Computed values

Task: estimate the r2SCAN+rVV10 result for NaSnP (P63mc).
Answer: in-plane electron effective mass m*ab 0.26 m_e and electron mass parallel to the c-axis 0.49 m_e

Task: estimate the r2SCAN+rVV10 result for Tl5InO4 (C2/m).
Answer: formation enthalpy -0.97 eV/atom

Q: What does r2SCAN+rVV10 give for NbS2 (Cmcm)?
A: The C44 is 13.0 GPa, the C55 is 13.2 GPa and the C66 is 64.3 GPa.

Task: estimate the r²SCAN result for Mn2NiRhN (P4/mmm).
Answer: dNN(Ni–N) 1.88 Å, dNN(Mn–N) 1.96 Å and dNN(Mn–Rh) 2.71 Å

Q: What does HSE06 give for PdTe2 (Cmc21)?
A: The calculated E_gap with SO coupling is 0.00 eV.
In the lab, PdTe2 (P-3m1) shows a band gap of 0 eV (a metal, no gap).

Q: What does r²SCAN give for DyPdGa (Pnma)?
A: The plasma energy is 3.84 eV, the Fermi-surface rms average of vF is 4.59 ×10⁵ m/s, the product of electrical resistivity ρ and carrier mean free path λ is 16.1 ×10⁻¹⁶ Ω m², the minimum unscreened plasma frequency is 3.08 eV, the ħω_p (max) is 4.17 eV and the ρλ along the most favorable axis is 13.5 ×10⁻¹⁶ Ω m².

Task: estimate the r2SCAN+rVV10 result for CsTl3In2I6 (C2/m).
Answer: occupied In 5s band centre relative to the VBM -2.86 eV, 5p orbital population per In atom (occupied states) 0.9, 5p orbital population per I atom (occupied states) 5.3 and occupied I 5p band centre relative to the VBM -1.97 eV

Task: estimate the r2SCAN+rVV10 result for Ca3LaY2Te6 (C2/m).
Answer: dNN(Ca–Te) 3.09 Å, dNN(Y–Te) 3.11 Å and dNN(La–Te) 3.20 Å

Task: estimate the r2SCAN+rVV10 result for C5H12BaCl2O11P2 (C2/m).
Answer: effective mass of electrons in the layer plane 2.9 m_e, electron density-of-states effective mass 4.0 m_e, CB effective density of states at room temperature 2e+20 per cm³, energy separation between the two lowest conduction bands 0.03 eV, density of states effective mass of holes 15 m_e and 300 K effective density of valence-band states NV 1.5e+21 per cm³

Task: estimate the r²SCAN result for wolframite-type MgWO4 (P2/c).
Answer: C46 -25.0 GPa

Q: What does r2SCAN+U give for V4O3F9 (P1)?
A: The hydrostatic pressure coefficient of the energy gap is -41.5 meV/GPa, the calculated derivative of the band gap with respect to ln V is 0.92 eV, the calculated rate of change of the minimum vertical gap with the natural logarithm of volume is 1.46 eV, the logarithmic derivative of the magnetic moment with respect to volume is 0.03 and the bulk modulus −V(∂P/∂V) is 22.1 GPa.

Task: estimate the r²SCAN result for La2Rh4CuGa3 (P-4m2).
Answer: bulk modulus 126 GPa